First-principles data

trigonal NbTaCN (space group P3m1, no. 156) (periodic 2/2 multilayer) was studied in SevenNet-0 (machine-learned potential), where its bulk modulus equals 273 GPa. When Ta (Im-3m) is measured, the plasma energy is 6.2 eV. Within DFT (PBEsol), Ta (space group Im-3m) is found to have a density of states within about 0.4 eV of the Fermi level of 1.274 states/eV per atom, a Drude plasma energy (mean over directions) of 9.073 eV and a resistivity times mean free path, ρλ (mean over directions) of 4.137 10⁻¹⁶ Ω m². MnCrNi2As2 (space group Pmm2) (1 + 1 superlattice) was studied in PET-OMat-S (machine-learned potential), where its bulk modulus equals 110 GPa. Within r2SCAN meta-GGA, trigonal ordered PtS₀.₅Se₀.₅Te (space group P3m1, no. 156) is found to have a density of states within about 0.4 eV of the Fermi level of 0.278 states/eV per atom. A two-dimensional (2D) nanosheet of BiSbSeTe₂ (bilayer, parallel stacking, Te over Sb) was studied in DFT-LDA (remark: doubtful), where its electron affinity equals 4.72 eV. A two-dimensional (2D) nanosheet of HfSe₂ (bilayer, parallel stacking, Se above subsurface Se) was studied in DFT-LDA, where its calculated band gap equals 0.21 eV. Experiment gives WSe2 (P63/mmc) a band gap of 1.23 eV. 2H-WSe₂ (space group P6₃/mmc, no. 194) was studied in r2SCAN meta-GGA, where its calculated band gap equals 0.99 eV. trigonal SnSTe (space group P3m1, no. 156) was studied in PBE+D3(BJ), where its formation energy equals -0.25 eV per atom. A two-dimensional (2D) nanosheet of Bi₂Te₃ (180°-twisted bilayer, Te-on-Bi stacking) was studied in r2SCAN+D3(BJ) (remark: doubtful), where its ionization energy equals 5.16 eV. Within DFT-LDA, orthorhombic ReVHf (space group Imma, no. 74) is found to have a density of states within about 0.4 eV of the Fermi level of 0.604 states/eV per atom. hexagonal SnGaCu₆ (space group P6̄m2, no. 187) (periodic 1/1 multilayer) was studied in WC, where its volume equals 13.0 Å³ per atom. hexagonal ZrHfCN (space group P6̄m2, no. 187) (periodic 2/2 multilayer) was studied in PET-MAD-S 1.6 (machine-learned potential), where its volume equals 12.3 Å³ per atom. Within DFT-LDA, YBiO2Cl2 (space group Pmm2) (3 + 3 superlattice) is found to have a density of 6.545 g/cm³, a mean distance to the nearest neighbour of 2.466 Å, a lattice constant a of 3.794 Å, a lattice constant b of 11.49 Å, a lattice constant c of 6.997 Å and a mean distance from Y to its 4 nearest neighbours of 2.236 Å. Within Stillinger-Weber (force field), CdHgSTe (space group R3m) is found to have a bulk modulus of 48 GPa. Within DFT (PBE), rhombohedral TaCuO₃ (space group R3̄c, no. 167) is found to have an electron effective mass of 0.58 electron masses. Within r2SCAN+D3(BJ), ZrSnSe2S2 (space group P2/m) (2 + 2 superlattice) is found to have a density of states within about 0.4 eV of the Fermi level of 0.130 states/eV per atom. Within HSE06 hybrid DFT, a two-dimensional (2D) nanosheet of LuLaGeI₂ (180°-twisted bilayer, I-on-Lu stacking) (remark: doubtful: the run may have ended in a false, metastable or unconverged electronic or spin state) is found to have an ionization energy of 4.35 eV. Experiment gives Sr2ZnMoO6 (I4/m) a volume of 12.46 Å³/atom (diffraction). Sr2ZnMoO6 (space group Fm-3m) was studied in DFT-LDA, where its volume equals 11.9 Å³ per atom. A two-dimensional (2D) nanosheet of CdCl₂ (bilayer, parallel stacking, Cl above subsurface Cl) was studied in HSE03, where its calculated smallest direct gap equals 4.924 eV. In experiments on Ti (P63/mmc), the plasma energy is 2.52 eV (Drude fit by eye to infrared optical constants). alpha-Ti (space group P6₃/mmc, no. 194) was studied in revPBE, where its Drude plasma energy (mean over directions) equals 3.942 eV, its Drude plasma energy (in the basal plane) equals 3.906 eV, its Drude plasma energy (along c) equals 4.014 eV, its resistivity times mean free path, ρλ (mean over directions) equals 11.45 10⁻¹⁶ Ω m², its resistivity times mean free path, ρλ (in the basal plane) equals 12.44 10⁻¹⁶ Ω m² and its resistivity times mean free path, ρλ (along c) equals 9.875 10⁻¹⁶ Ω m². Within r2SCAN meta-GGA, CaZrIr4 (space group F-43m) (1 + 1 superlattice) is found to have a density of states within about 0.4 eV of the Fermi level of 0.625 states/eV per atom. Within rSCAN, a two-dimensional (2D) nanosheet of CdSiSeTe₂ (remark: doubtful) is found to have a density of states within about 0.2 eV of the Fermi level of 0.343 states/eV per atom. Within vdW-DF-cx, hexagonal AgTaS₂ (space group P6₃mc, no. 186) is found to have a volume of 17.7 Å³ per atom. Within r2SCAN meta-GGA, orthorhombic ordered AgIn₀.₅Ga₀.₅Se₂ (space group P222₁, no. 17) (periodic 2/2 multilayer) is found to have a mean distance from Ga to its 4 nearest neighbours of 2.428 Å. Within PBE+D3(BJ), monoclinic Sb₄S₂TeSeI₄ (space group Pm, no. 6) (periodic 1/1 multilayer) is found to have a volume of 30.8 Å³ per atom. Within PBE+D3(BJ), trigonal WTaSe₂S₂ (space group P3m1, no. 156) (periodic 4/4 multilayer) is found to have a density of states within about 0.4 eV of the Fermi level of 0.366 states/eV per atom. Within MACE-MPA-0+D3(BJ) (machine-learned potential), TiSiC2 (space group P63mc) is found to have a bulk modulus of 179 GPa. A two-dimensional (2D) nanosheet of NiSO (bilayer, 180° twist, O on top of O) was studied in DFT-LDA (remark: doubtful), where its work function equals 5.45 eV. trigonal NbYBe₂Ge₂ (space group P3̄m1, no. 164) was studied in PET-OMAD-S (machine-learned potential), where its elastic constant C44 equals 113.3 GPa and its highest zone-centre vibration of the computed cell equals 614.0 cm⁻¹. Within r2SCAN meta-GGA, orthorhombic CdLaLiAs₂ (space group Pmmm, no. 47) is found to have a density of states within about 0.4 eV of the Fermi level of 0.300 states/eV per atom. monoclinic Zn₃Hg₂CdS₆ (space group Cm, no. 8) was studied in DFT (PBE), where its hole mass (harmonic mean over directions) equals 0.238 m_e. Within DFT (PBE), Y2TaNbO8 (space group P1) (2 + 2 superlattice) is found to have a density of 6.607 g/cm³, a mean distance to the nearest neighbour of 2.031 Å, a lattice constant a of 5.210 Å, a lattice constant b of 5.417 Å, a lattice constant c of 10.43 Å and a mean distance from Nb to its 7 nearest neighbours of 2.082 Å.